DFT results

formula  symmetry  case  theory  remark  result  observed
Ga3PAs2(11-20)  P3m1  t_film = 3.9 Å  SevenNet-l3i5 (machine-learned potential)  -  specific surface energy 0.49 J/m2  -
rhombohedral BiFeO3  R3c  neutral Fe-on-Bi antisite, 30-atom cell  DFT-LDA  -  net spin magnetic moment per cell 5 μB; largest atomic spin magnetic moment 4.041 μB  -
Ta2LiNaO6  R3  -  r²SCAN+rVV10  doubtful  reciprocal of the direction-averaged inverse hole effective mass 2.140 m₀  -
In2YN3  Cmcm  -  PET-MAD-S 1.6 (machine-learned potential)  -  formation energy from the elements -0.65 eV atom⁻¹  -
CeAsS  P4/nmm  -  DFT (PBE)  -  unit cell dimension a 3.945 Å; lattice parameter c 8.457 Å  -
In6PAs4Sb  R3  Si substituting for As (site 2 of 2), 1 in 8  DFT (PBE)  -  unit cell dimension a 7.553 Å; mean distance between the dopant and its 4 nearest neighbours 2.595 Å; volume change per atom -0.568 %  -
maslovite (BiPtTe)  -  neutral Te-on-Pt antisite, 24-atom supercell  r2SCAN meta-GGA  -  average displacement of first-nearest-neighbor atoms away from the defect site 0.243 Å; maximum host-atom displacement 0.274 Å  -
CoNiSi4  P4/mmm  -  DFT-LDA  -  electronic DOS in a window of about ±0.2 eV centered on the Fermi energy 0.180 states/eV per atom  -
AlGa5N5P  R3  neutral P-on-N antisite (site 3 of 3), 24-atom supercell, elemental reference states  SCAN  doubtful: it includes the strain energy of another functional's geometry  defect formation energy 2.71 eV  -
ordered In0.5Ga0.5P(100)  Pmn21  t_film = 6.0 Å  HSE06@PBE  -  calculated minimum direct energy gap 1.172 eV  bulk In0.5Ga0.5P (alloy, F-43m): band gap = 1.9 eV (295 K)
Mg3ZnO4  C2/m  (010) surface, 4.5 Å film  DFT (PBE)  -  VBM depth below vacuum 4.28 eV  -
Mg16ScAl12  I-43m  -  DFT-LDA  -  electronic DOS in a window of about ±0.4 eV centered on the Fermi energy 0.376 states/eV per atom  -
Zn5MgO6  P31m  -  SevenNet-0 (machine-learned potential)  -  formation energy from the elements -1.67 eV atom⁻¹  -
LiAl  I41/amd  neutral Al vacancy, under -0.75% of biaxial strain in the (001) plane, 32-atom cell  DFT (PBEsol)  doubtful: the k-mesh, or the interpolation on it, may be too coarse  electronic DOS in a window of about ±0.4 eV centered on the Fermi energy 0.189 states/eV per atom  -
chalcopyrite GaCuSe2(110)  -  t_film = 4.0 Å  DFT (PBE)  -  conduction band minimum below the vacuum level 3.77 eV  GaCuSe2 (I-42d): electron affinity = 4 eV
SnZnAs2  R3m  neutral As-on-Zn antisite, 28-atom supercell, elemental reference states  DFT (PBEsol)  -  defect formation energy 1.90 eV  -
SnSi5Ge6  Pmm2  neutral Si vacancy (site 3 of 3), 24-atom supercell, elemental reference states  DFT (PBE)  doubtful: it includes the strain energy of another functional's geometry  defect formation energy 2.27 eV  -
TiMgO3  P-1  neutral Mg interstitial, 30-atom supercell, elemental reference states  r2SCAN meta-GGA  -  defect formation energy 1.55 eV  -
ordered SnSe0.5S1.5  P-3m1  isolated sheet, 2 ML  r²SCAN+rVV10  -  conduction band minimum below the vacuum level 5.29 eV  -
Zn2BaAs2  -  (101) surface slab, roughly 8 angstroms thick, using the ordered phase's crystallographic axes  DFT (PBEsol)  -  unit cell dimension a 4.081 Å; cell parameter along the b axis 13.94 Å; ⟨dNN⟩ 2.637 Å; separation of the outermost nuclei along the surface normal 6.770 Å  -
ordered Sn0.5Ge0.5O2  P21/c  -  r2SCAN meta-GGA  doubtful: it includes the strain energy of another functional's geometry  formation energy from the elements -1.86 eV atom⁻¹  -
Al3As2Sb  P3m1  P on the As site (site 1 of 2), 1/8 substitution  DFT (PBE)  -  substitutional energy -0.13 eV  -
BiSb3Te6  Pm  -  PBE+D3(BJ)  -  volume 32.1 Å3/atom  -
Ge2Sc2Se5  P-3m1  isolated sheet, 2 ML  rev-vdW-DF2  -  cleavage energy Ecl 0.28 J/m2  -
WTeSe  Pm  sheet, 1 layer  PBE+D3(BJ)  doubtful  conduction band minimum below the vacuum level 4.62 eV  -
ordered Si0.5Ge0.5O2  Pnc2  -  DFT (PBEsol)  doubtful  reciprocal of the direction-averaged inverse hole effective mass 0.982 m₀  -
MoW6Ta  R-3m  neutral Mo vacancy, 32-atom supercell  r2SCAN meta-GGA  -  electronic DOS in a window of about ±0.4 eV centered on the Fermi energy 0.470 states/eV per atom  -
ordered Ge0.625Si0.375  P3m1  Al on the Ge site (site 2 of 5), 1/20 substitution  r2SCAN meta-GGA  -  unit cell dimension a 3.933 Å; lattice parameter c 12.96 Å; mean distance between the dopant and its 4 nearest neighbours 2.430 Å; volume change per atom 0.336 %  -
Sb2Se2Te  R3m  isolated sheet, 3 ML  HSE06@PBE  doubtful  conduction band minimum below the vacuum level 4.10 eV  -
Ru2ThGe2  I4/mmm  -  DFT (PBEsol)  -  electronic DOS in a window of about ±0.2 eV centered on the Fermi energy 0.494 states/eV per atom; arithmetic mean of the Voigt and Reuss shear moduli 75.27 GPa; Hill Young's modulus EH 196.6 GPa; single-crystal elastic constant C11 250.8 GPa; single-crystal elastic constant C12 150.7 GPa; single-crystal elastic constant C13 114.0 GPa  -
ordered GeTe0.25S0.75  Pm-3m  -  MACE-MPA-0 (machine-learned potential)  -  bulk modulus B 65 GPa  -
Ti2NbHf2C5  Imm2  -  DFT (PBE)  -  electronic DOS in a window of about ±0.4 eV centered on the Fermi energy 0.221 states/eV per atom  -